Computed values

## Y₃In₄AlN₈ (C222, orthorhombic)
HSE06@PBE results
theoretical energy gap: 1.78 eV

## ordered In₀.₅Ga₁.₅O₃ (Cm, monoclinic), (001)-plane biaxial strain: +0.5%
HSE06@PBE results
theoretical energy gap: 3.23 eV
observed: In0.5Ga1.5O3 (alloy, monoclinic beta-Ga2O3 type (dominant), C2/m): band gap 4.55 eV (film)